Calculated properties

| Crystal | Symmetry | Functional | Result | experimental value |
|---|---|---|---|---|
| hexagonal lanthanum bromide | - | MACE-MPA-0 (a learned potential that was trained on PBE), at its own relaxed structure and not DFT's | formation energy -2.03 eV/atom | formation enthalpy -208 kcal/mol (298 K) |
| trigonal Bi4 Ge1 Te7 | P-3m1, trigonal | AM05 | calculated direct band gap 0.47 eV | band gap 0.21 eV (powder, temperature dependence of resistivity in the intrinsic region) |